Simulation summary

PdAg3 (I4/mmm) | r2SCAN meta-GGA | V/N: 16.6 Å3/atom
SnBaF6 (R-3, #148) | rev-vdW-DF2 | V/N: 14.8 Å3/atom
LaRbSe4 (P4/nbm, #125) | r2SCAN+rVV10 | V/N: 29.9 Å3/atom
Ir4ZrMg3 (P4/mmm, #123) | r2SCAN meta-GGA | V/N: 15.5 Å3/atom
ZnAl2Se2S2 (C2) | r2SCAN+rVV10 | V/N: 22.1 Å3/atom
In3Tm2 (P4/m, #83) | r2SCAN meta-GGA | V/N: 24.9 Å3/atom
HgSr2N (Cmcm, #63) | r2SCAN meta-GGA | V/N: 25.3 Å3/atom
SrMnBiF (P4/nmm) | r2SCAN meta-GGA | V/N: 23.1 Å3/atom
double perovskite MoNiBa2O6 | r2SCAN+U | V/N: 13.1 Å3/atom; vs experiment: volume 13.03 Å³/atom (diffraction)
Ca2PbSnTe4 (R-3m) | r2SCAN+rVV10 | V/N: 32.8 Å3/atom
Li2GeO3 (C2/c, #15) | HSE06 hybrid DFT | V/N: 8.4 Å3/atom; vs experiment: Li2GeO3 (Cmc21): volume 10.66 Å³/atom (diffraction)
Mg2ZrSn (P4/nmm) | r2SCAN meta-GGA | V/N: 23.1 Å3/atom
Ni3Cu5 (Cmmm) | OFR2 | V/N: 10.8 Å3/atom
NdBrF2 (P2_1/m, #11) | r2SCAN+rVV10 | V/N: 18.5 Å3/atom
NaBiO2 (C2/c) | HSE06 hybrid DFT | V/N: 15.8 Å3/atom; vs experiment: volume 15.60 Å³/atom (diffraction)
CdSr3O4 (Pm-3m, #221) | r2SCAN meta-GGA | V/N: 16.1 Å3/atom
Co3In2S2 (R-3m) | r2SCAN meta-GGA | V/N: 15.9 Å3/atom; vs experiment: volume 15.93 Å³/atom (diffraction)
Pd3S4 (Fd-3m) | r2SCAN meta-GGA | V/N: 18.1 Å3/atom
Ni2Ta4N (Fd-3m, #227) | r2SCAN meta-GGA | V/N: 13.7 Å3/atom
MnCs3F7 (P4/mbm, #127) | HSE06 hybrid DFT | V/N: 20.6 Å3/atom; vs experiment: volume 19.84 Å³/atom (diffraction)
K2Te3 (Cmc21) | r2SCAN+rVV10 | V/N: 36.9 Å3/atom; vs experiment: K2Te3 (Pnma): volume 38.32 Å³/atom (diffraction)
PdBiSe (P2_13, #198) | r2SCAN+rVV10 | V/N: 22.6 Å3/atom
Be2MgAs2 (P-3m1, #164) | HSE06 hybrid DFT | V/N: 15.8 Å3/atom
Ga2ZnCo (P4_2/mnm, #136) | r2SCAN meta-GGA | V/N: 15.1 Å3/atom